crystal; space group; case; theory; remark; result; experiment
(311) L12 GeNi3 surface; -; 4.3 Å film; PBEsol; -; electron work function 4.83 eV; -
Pt4SSe5Te2; Pm; neutral Te vacancy defect (Vac_Te) (site 2 of 2), 24-atom cell, from the pure elements; r2SCAN+rVV10; doubtful: it includes the strain energy of another functional's geometry; ΔEf 2.03 eV; -
Al2Mg3Pd4; P-3m1; -; PBEsol; without LO-TO splitting; highest-frequency Γ mode without LO–TO splitting 320 cm⁻¹; -
brownmillerite C2A; -; Ag-for-Ca substitution (Ag_Ca), 1 in 8; DD-r2SCANH; -; "calculated maximum gap around the Fermi energy 3.449 eV; calculated HOMO-LUMO energy gap ΔEHL 3.135 eV; net magnetic moment of the simulation cell (spin only) 1 Bohr magnetons; largest single-site spin moment (m_max) 0.470 Bohr magnetons"; -
CoFe2Ge; F-43m; -; PBEsol; -; magnetization M 1.25 Bohr magnetons per atom; saturation moment per atom = 1.25 μB (polycrystal, 5 K, SQUID magnetometry at 5 T)
(100) BaNi2SbSn surface; P4/nmm; 6.8 Å film; BEEF-vdW; doubtful: it includes the strain energy of another functional's geometry; E_surf 0.75 J m-2; -
S4Se3Zn7; R3m; Te-for-Se substitution (Te_Se) (site 1 of 3), 1 in 9; PBEsol; -; "calculated maximum gap around the Fermi energy 1.119 eV; calculated HOMO-LUMO energy gap ΔEHL 1.119 eV"; -
Pt3In7; Im-3m; V substituting for In (4-fold site), 1 in 28; r2SCAN; -; "DOS within ~0.4 eV of EF 0.318 states/eV per atom; spin polarisation in the vicinity of the Fermi level 17.29 %; largest single-site spin moment (m_max) 2.736 Bohr magnetons"; -
BaMg3Ga2; P-1; neutral Mg vacancy (next to 4 Ga and 5 Mg), 36-atom cell, from the pure elements; AM05; doubtful: it includes the strain energy of another functional's geometry; ΔEf 1.49 eV; -
Al2Rb2SSe3; P1; -; r2SCAN; -; electron effective mass m* 0.29 m_0; -
Ba2Co2LaO8Ta; P4/mmm; -; N12-SX; -; largest single-site spin moment (m_max) 2.609 Bohr magnetons; -
BGa2InP4; Pm; -; PBEsol; -; E_form -0.19 eV/atom; -